First-principles data

- cubic iron monoaluminide (FeAl) [Pm3̄m], +1.6% equibiaxial strain in (111): rev-vdW-DF2 DOS within ~0.2 eV of E_F 1.171 states/eV per atom, mean magnitude of the group velocity on the Fermi surface 2.996 10⁵ m/s, spin polarisation near the Fermi level -72.45 %, largest single-site spin moment (m_max) 0.680 μ_B, strain energy E_s 7.496 meV/atom, average in-plane stress (σ_xx + σ_yy)/2 (tensile > 0) 6.265 GPa; vs lab value: unstrained FeAl (Pm-3m): ordered moment 0 μB (for Fe)
- hexagonal lithium antimonide [P6₃/mmc], +1.2% equibiaxial strain in (0001): PBEsol static k value 13
- In6N3PAs2 [P3m1], P3m1 order with 8% unlike pairs: r2SCAN V/N 21 Å³/atom
- orthorhombic SrNi₂O₃ [Cmmm]: LAK (remark: doubtful) net magnetic moment μ 0.0 Bohr magnetons per atom
- tetragonal LiAgSO₄ [I4̄]: PBEsol V/N 14 Å³/atom
- y-yttrium disilicate, [001]–[010] shear strain: +6.75%: HSE06+BSE RI at 589 nm (incl. excitons) 1.831; vs lab value: unstrained Y2Si2O7 (phase not stated): refractive index 1.738 (at 589 nm, middle principal value)
- rhombohedral AuInSTe [R3m]: PBEsol+SOC (remark: doubtful) mean magnitude of the group velocity on the Fermi surface 3.659 10⁵ m/s
- monoclinic antimony pentachloride (SbCl₅) [P2₁/c], under 4 GPa: LDA (remark: without LO-TO splitting) top zone-centre optical mode 380 cm⁻¹
- trigonal Pt₃TeSSe₄ [P3m1]: LDA reflectance at 589 nm 52.33 %, refractive index at 589 nm 3.799, imaginary part of the refractive index at 589 nm 2.974, refractive index at 193 nm 1.763, imaginary part of the refractive index at 193 nm 1.881
- rhombohedral WPb₃S₄Se₄ [R3m]: r2SCAN density 5.538 g/cc, mean nearest-neighbour distance 2.485 angstrom, cell parameter a 7.823 angstrom, c-axis lattice parameter 21.21 angstrom, mean distance between the lead site and the 6 closest atoms 3.049 angstrom
- monoclinic ordered Y₃Sc₀.₅In₀.₅N₄ [P2/m]: GW (G0W0 from HSE06) calculated E_g 1.5 eV
- cubic Li₃VTe₄ [P4̄3m]: PBEsol (remark: doubtful) static k value 6
- Cr5Si [Cmmm]: SevenNet-l3i5 (machine-learned potential) lowest q = 0 optical phonon frequency ν_opt (minus sign if imaginary) 112.5 cm⁻¹
- hexagonal lithium peroxide [P6₃/mmc], -0.75% uniaxial strain parallel to [11̄00]: HSE06+BSE E_b (lowest direct exciton) 2.563 eV
- SeO2Cl2 [Fdd2], at 2 GPa: r2SCAN+D3(BJ) (remark: doubtful) directional harmonic mean hole mass ⟨1/m_h*⟩⁻¹ 2.915 mₑ
- MoMnFeZn [F-43m]: r2SCAN (remark: doubtful) DOS within ~0.2 eV of E_F 0.399 states/eV per atom, mean magnitude of the group velocity on the Fermi surface 2.727 10⁵ m/s, spin polarisation near the Fermi level -15.77 %, largest single-site spin moment (m_max) 3.308 μ_B